Simulation summary

Task: estimate the PBE+D4 result for Al2SiO5 (space group Pnma) (on the lattice of Ga2SiO5).
Answer: hole conductivity effective mass (directional harmonic mean) 2.542 m_0

Task: estimate the DFT-PBEsol result for HfNbTiN3 (space group Imm2).
Answer: calculated density 9.573 g/cm^3, mean distance to the closest neighbouring atom 2.156 angstrom, lattice parameter along the a axis 3.085 angstrom, b lattice parameter 4.355 angstrom, lattice constant c 9.328 angstrom and ⟨dNN⟩ (Nb site, 6-fold coordination) 2.212 angstrom

Q: What does PET-OMAD-S (machine-learned potential) give for VW3CN3 (space group Cm)?
A: The lowest Γ-point phonon frequency excluding acoustic modes (imaginary reported as negative) is 112.5 cm^-1.

In experiments on AlN (F-43m), the highest zone-centre phonon is 646 cm⁻¹ (film, infrared spectroscopic ellipsometry).
Q: What does DFT-PBEsol give for zinc-blende AlN (-0.8% biaxial strain in the (001) plane) (remark: without LO-TO splitting)?
A: The top zone-centre optical mode is 664 cm^-1.